Calculations on Pd4Ni2Ge2Si(010) [#38] (10.9 Å film) with r2SCAN yield a density of states within about 0.2 eV of the Fermi level of 0.372 states/eV per atom. With rSCAN, we obtain for PbCdSe2(10-10) [#186] (11.0 Å film) (remark: doubtful: it includes the strain energy of another functional's geometry) a surface energy of 0.2 J/m2. With GW (G0W0 from PBEsol), we obtain for Ga4AlN3P2 [C2] a theoretical band gap of 2.3 eV. With r2SCAN, we obtain for a niobium atom occupying an osmium lattice site in OsClBr3 [#9] (1 in 6) (remark: doubtful: it includes the strain energy of another functional's geometry) a substitution energy of -4.5 eV. Calculations on HfVO4(001) [#14] (14.6 Å film) with vdW-DF (remark: doubtful: it includes the strain energy of another functional's geometry) yield a surface energy of 1.0 J/m2. With DD-RSH-CAM, we obtain for a gallium atom occupying a cadmium lattice site in Cs2CdI4 [#11] (1 in 4) (remark: doubtful) a theoretical widest gap near the Fermi level of 2.284 eV. Calculations on Li3OsO4 [C2/m] with HSE06 (remark: not the ground state) yield a largest spin moment on one atom of 1.605 μB. Calculations on K3OBr [P4/mbm] with AM05 (remark: doubtful: it includes the strain energy of another functional's geometry) yield an energy of formation of -1.5 eV/atom. Calculations on Hf3TiIn(001) [#63] (6.5 Å film) with GAM yield a density of states within about 0.2 eV of the Fermi level of 1.256 states/eV per atom. With PBEsol, we obtain for a neutral platinum monovacancy in PtSeTe [#11] (24-atom cell, from the pure elements) a defect formation energy of 1.9 eV. Calculations on In3Al3SeSTe4 [Cm] with LDA (remark: doubtful: it includes the strain energy of another functional's geometry) yield an energy of formation of -0.4 eV/atom. With r2SCAN, we obtain for NiCu2Al(11-20) [#160] (3.9 Å film) a density of states within about 0.2 eV of the Fermi level of 0.784 states/eV per atom. Calculations on PdPt3Se8 [#148] with r2SCAN (remark: doubtful: differences from other cells or methods may come from unequal k-meshes, smearings or other settings) yield a bulk modulus of 111 GPa. With PBEsol, we obtain for a silver atom occupying a gold lattice site in Zr2AuAl2 [#127] (1 in 8) a substitution energy of 1.1 eV. With HSE06, we obtain for CaAl4 [#69] a theoretical band gap of 0.0 eV. Calculations on a silicon atom occupying a magnesium lattice site in ilmenite-type MgGeO3 [#148] (1 in 8) with HSE06 yield a theoretical widest gap near the Fermi level of 3.598 eV and a theoretical gap between filled and empty levels of 2.275 eV. In the lab, undoped MgGeO3 (Pbca) shows an optical gap of 5.68 eV (polycrystal, 295 K, diffuse reflectance).